First-principles data

Boltzmann equation in PET-MAD, on a structure that the potential relaxed and DFT didn't run on Cd2BaP2 (P-3m1, no. 164), temperature: 300 finished: average lattice thermal conductivity at 300 K from the Boltzmann transport equation with a machine-learned potential = 5.62 W/(m K), phonon thermal conductivity in the direction of highest conductivity at 300 K from Boltzmann transport calculations with an ML potential = 5.98 W/(m K), lattice thermal conductivity along the least conductive direction at 300 K (BTE, machine-learned potential) = 4.90 W/(m K), κph anisotropy ratio (max/min, 300 K, MLFF + BTE) = 1.22, isotropic average of κl at 300 K in the absence of isotopic disorder (MLFF-based Boltzmann transport calculation) = 5.88 W/(m K), average phonon broadening relative to mode frequency at 300 K from the BTE with a machine-learning force field = 1.11 %
r2SCAN run on monoclinic strontium orthosilicate finished: shear modulus of elasticity = 50 GPa, elastic modulus (E) = 126 GPa
r2SCAN with the gap of HSE06, with independent particles run on BiMgO4B (Pnma, no. 62) finished: largest principal refractive index in the long-wavelength limit = 2.05, WDD single-effective-oscillator energy Eo = 8.1 eV
PBE0 run on CsReO4 (cesium perrhenate) (R3, no. 146) (remark: without LO-TO splitting) finished: top zone-centre optical mode = 1035 cm⁻¹
strained cells' stresses (r2SCAN) run on Li3Zr3TiNi4In3Pb (R3m), temperature: 300, bands: hse06, carriers: electrons, doping: 19 finished: P-wave modulus M as provided to AMSET = 207 GPa
a learned potential, on a structure that the potential relaxed and DFT didn't run on LiSc2VB4N2 (R-3m) finished: mean atomic volume of the structure optimised with a machine-learned potential and not with DFT = 9.78 Å³/atom, MLIP formation energy (MLIP-relaxed structure, no DFT relaxation) = -0.788 eV/atom, energy relative to competing phases from a machine-learning potential, on a geometry optimized with the potential but not with DFT = 388 meV atom⁻¹
HSE06 run on Sr2PdO3 (Immm) finished: smallest HSE06 direct gap between the first and second conduction bands near the band edge (up to 5 eV) = 2.63 eV, limited density-of-states mass md for electrons with the HSE06 hybrid functional = 0.86 m_e
r2SCAN run on SnMgSb2 (I-42d, no. 122) finished: volume = 35 Å³/atom
Boltzmann equation in PET-MAD, on a structure that the potential relaxed and DFT didn't run on GaCd2AgSe4 (I-42m, no. 121), temperature: 300 finished: average lattice thermal conductivity at 300 K from the Boltzmann transport equation with a machine-learned potential = 1.58 W/(m K), phonon thermal conductivity in the direction of highest conductivity at 300 K from Boltzmann transport calculations with an ML potential = 1.66 W/(m K), lattice thermal conductivity along the least conductive direction at 300 K (BTE, machine-learned potential) = 1.55 W/(m K), κph anisotropy ratio (max/min, 300 K, MLFF + BTE) = 1.07, isotropic average of κl at 300 K in the absence of isotopic disorder (MLFF-based Boltzmann transport calculation) = 1.60 W/(m K), average phonon broadening relative to mode frequency at 300 K from the BTE with a machine-learning force field = 3.76 %
MPB, on r2SCAN with the gap of HSE06 run on β-silicon triboride finished: smallest centre-to-centre separation of a waveguide pair at λ = 1550 nm = 1077 nm
HSE06 run on MgAl2S4 (magnesium thioaluminate) (I-4, no. 82) finished: theoretical direct band gap = 4.52 eV; vs experiment: MgAl2S4 (Pnma): band gap = 4.33 eV (single crystal, 13 K, optical absorption)
r2SCAN run on In2CdSiP4 (I-42m, no. 121) finished: shear modulus of elasticity = 38 GPa, elastic modulus (E) = 97 GPa
r2SCAN run on Ta5AlGe2 (I4/mcm) finished: shear modulus of elasticity = 127 GPa, elastic modulus (E) = 317 GPa
r2SCAN run on IrTi (P4/mmm, no. 123) finished: formation energy from the elements = -0.9 eV/atom
strained cells' stresses (r2SCAN+U+rVV10) run on CuGaCl4 (P-42c), temperature: 300, bands: hse06, carriers: electrons, doping: 19 finished: P-wave modulus M as provided to AMSET = 31 GPa
r2SCAN run on Ruddlesden-Popper Ba2SnO4 (I4/mmm), (001) surface finished: VBM depth below vacuum = 3.8 eV
r2SCAN+rVV10 run on ordered SnTe0.5Se0.5 (R3m, no. 160) finished: bulk elastic modulus = 39 GPa
G0W0 with spin-orbit coupling run on ordered Hg0.5Zn0.5Te (I-42d, no. 122) finished: theoretical bandgap = 0.9 eV
r2SCAN run on IrLa6O12 (R-3, no. 148) finished: density = 6.64 g/cc, decomposition energy (negative if stable) = -12 meV atom⁻¹, atomization energy per atom = 6.54 eV/atom
r2SCAN run on GaSmS3 (Pnma, no. 62) finished: bulk elastic modulus = 52 GPa
r2SCAN+rVV10 run on AlFeCsH6 (P312, no. 149) finished: formation energy from the elements = -0.2 eV/atom
r2SCAN run on FeAlN2 (P-4m2), (118) surface finished: VBM depth below vacuum = 4.5 eV
r2SCAN+rVV10, with independent particles run on InBiS2 (P63/mcm, no. 193), gap: HSE06, wavelength: 200, period: 104, width: 31, height: 155 finished: index of refraction of the film at 200 nm = 1.96, thin-film extinction coefficient (k) at λ = 200 nm = 1.65
r2SCAN run on CdTe (cadmium telluride) finished: electronic dielectric permittivity εel (r2SCAN meta-GGA) = 7.49; vs experiment: electronic permittivity = 7.21 (sphalerite)
GW (G0W0 from r2SCAN) run on Mg2CdTe3 (P3m1), start: r²SCAN finished: theoretical bandgap = 2.9 eV
r2SCAN+rVV10 run on (1 0 0)-oriented Mo3PbTe3 surface (Imma, no. 74) finished: γ_surf = 0.3 J m⁻²
r2SCAN run on Hf4AgLaBa2O12 (Pm, no. 6), temperature: 300 finished: r2SCAN BTE lattice thermal conductivity along c at 300 K = 1.86 W/(m K)
r2SCAN run on MgZnCl4 (P2/m) finished: theoretical bandgap = 5.1 eV
HSE06 run on PtSn3O8 (Cmmm) finished: net spin moment = 0.0 Bohr magnetons per atom
r2SCAN run on RbGeF3 (Pna21, no. 33) finished: shear modulus of elasticity = 7 GPa, elastic modulus (E) = 18 GPa
r2SCAN run on Be4Fe (I4/m, no. 87), no spin finished: volume = 8 Å³/atom
r2SCAN run on Co2Si3Te3 (R-3) finished: shear modulus of elasticity = 78 GPa, elastic modulus (E) = 186 GPa